Computed values

With LDA, we obtain for KLuO2 (P6_3/mmc) (on the lattice of KYO2) a computed minimum vertical band gap of 3.491 eV.

Calculations on CaCd2MgO4 (Cmmm) with MACE-MPA-0 (machine-learned potential) yield an arithmetic mean of the Voigt and Reuss shear moduli of 61.22 GPa, a Young's modulus (Voigt–Reuss–Hill average) of 157.2 GPa, a maximum zone-centre vibrational frequency of the computational cell of 492.4 cm^-1, an excess enthalpy over a mechanical mixture of Cmmm CaMg3O4 and Cmmm CaCd3O4 of 23.50 meV atom⁻¹, a Hill-averaged Poisson ratio of 0.283 and a longitudinal wave velocity of the polycrystalline aggregate of 5.929 km/s.

With HSE06, we obtain for ZrTaHf2 (Fm-3m) (remark: doubtful: it includes the strain energy of another functional's geometry) a formation energy per atom of 0.27 eV per atom.

Calculations on rock-salt CaO with LDA yield a formation energy per atom of -3.37 eV per atom. When it is measured, the formation enthalpy is -636 kJ/mol (298 K).

With PBEsol, we obtain for CaIn2Mg2N4 (Cm) (remark: doubtful) a hole effective mass (harmonic mean over directions) of 0.476 m_0.

Calculations on SSeW (P-3m1) (-2.4% biaxial strain in the (0001) plane) with evGW0@r2SCAN yield a computed band-gap energy of 1.44 eV. Experimentally, SSeW (P3m1) has an optical gap of 1.84 eV (film, 1 layer, photoluminescence band centre).

With HSE06, we obtain for CuSiSn2Sr (I4mm) a formation energy per atom of -0.26 eV per atom.

With PBEsol, we obtain for Be6O5Te (P31m) (remark: doubtful: the cell and its end members may not have kept one structure) an excess enthalpy over a mechanical mixture of P63mc BeO and P63mc BeTe of 387.8 meV atom⁻¹.

With r2SCAN, we obtain for Ge3NiPd2Ti3 (Amm2) (+4.5% uniaxial strain along [100], other dimensions held) a D(E) averaged from about 0.2 eV below to about 0.2 eV above E_F of 0.570 states/eV per atom, a strain energy of 20.71 meV atom⁻¹ and a σ (uniaxial, tension positive) of 9.519 GPa.

Calculations on Au4CuSn3 (Pmm2) with PBEsol (remark: without LO-TO splitting) yield an ω_max(Γ) of 181 cm^-1.

With PET-OMat-S (machine-learned potential), we obtain for Au2BaCdGa (I-4m2) a bulk modulus K of 51 GPa.

Calculations on PtRh (Pmmn) with HISS yield a D(E) averaged from about 0.2 eV below to about 0.2 eV above E_F of 1.025 states/eV per atom.

Calculations on Bi2CsF7 (Cmmm) (at 5 GPa) with r2SCAN0 yield a computed minimum vertical band gap of 5.990 eV.

Calculations on Ti2AgB2 (Cmmm) with r2SCAN+SOC yield a formation energy per atom of -0.62 eV per atom.

With r2SCAN+D3(BJ)-ATM, we obtain for AgAuCd2Cs2Se4 (C2/m) a hole effective mass (harmonic mean over directions) of 0.802 m_0.

With LAK, we obtain for NiTi2W (P4/mmm) (remark: doubtful: it includes the strain energy of another functional's geometry) a formation energy per atom of -0.11 eV per atom.

Calculations on CaMgTe2 (R-3m) with PBEsol yield a cell volume per atom of 28.4 A^3/atom.

With PBEsol, we obtain for S2SnZn (R-3m) a bulk modulus K of 76 GPa.

Calculations on AuCsF6 (R-3) (-3% biaxial strain in the (10-10) plane) with HSE06 yield a computed minimum vertical band gap of 4.502 eV.

Calculations on CuInS2 (R3m) with r2SCAN yield a formation energy per atom of -0.59 eV per atom. Experimentally, CuInS2 (I-42d) has a formation enthalpy of -222 kJ/mol (give or take 0.034, from 902 to 1,110 K, by Knudsen-cell mass spectrometry).

Calculations on S2Se4SiSn2 (P3m1) with PET-OMAD-S+D3(BJ) (machine-learned potential) yield a bulk modulus K of 46 GPa.

With PBEsol, we obtain for OSrTeZn (P6_3mc) (-1.5% biaxial strain in the (10-10) plane) an ε_s of 11.5.

Calculations on Tl2SnZn2Te4 (C2/m) (on the lattice of Cs2SnZn2Te4) with PET-MAD-S 1.6 (machine-learned potential) (remark: without LO-TO splitting) yield an ω_max(Γ) of 171 cm^-1.

With TASK, we obtain for LiCdP (R-3m) a hole effective mass (harmonic mean over directions) of 0.318 m_0.

With r2SCAN+D3(BJ)-ATM, we obtain for V4ZnC2P (P-6m2) (on the lattice of V4AlC2P) a computed band-gap energy of 0.00 eV.

With SevenNet-l3i5 (machine-learned potential), we obtain for Cu4Zn5 (I4/mmm) (at 4 GPa) (remark: doubtful: it relaxed to a cell whose proportions differ from the given one's by over 8%) a cell volume per atom of 12.8 A^3/atom.

With r2SCAN, we obtain for InPd2 (R3m) a cell volume per atom of 17.2 A^3/atom.

Calculations on AsNb3 (Pm-3n) with r2SCAN yield a D_calc of 8.725 g/cm³, a mean NN distance of 2.638 Å, a cell parameter a of 5.125 Å and a ⟨d⟩ from the Nb site to its 14 NNs of 2.978 Å.

With PBEsol, we obtain for LiO4PZn (I-4) (-0.5% uniaxial strain along [100]) a strain energy of 0.051 meV atom⁻¹ and a σ (uniaxial, tension positive) of -0.276 GPa.

Calculations on Br3Cl2In4Tl (C2/m) with optB88-vdW yield a cell volume per atom of 35.4 A^3/atom.

Calculations on MoSSe3W (P3m1) with PBEsol+DMFT yield a largest persistent d-electron local moment in the paramagnet of 0.036 μ_B and a highest instantaneous on-site magnetic moment of the d electrons of 1.744 μ_B.

Calculations on CdZn4SSe4 (I-4m2) with r2SCAN+D3(BJ) yield an ε_∞ (isotropic average) of 6.278 and a n_∞ (orientational average) of 2.506.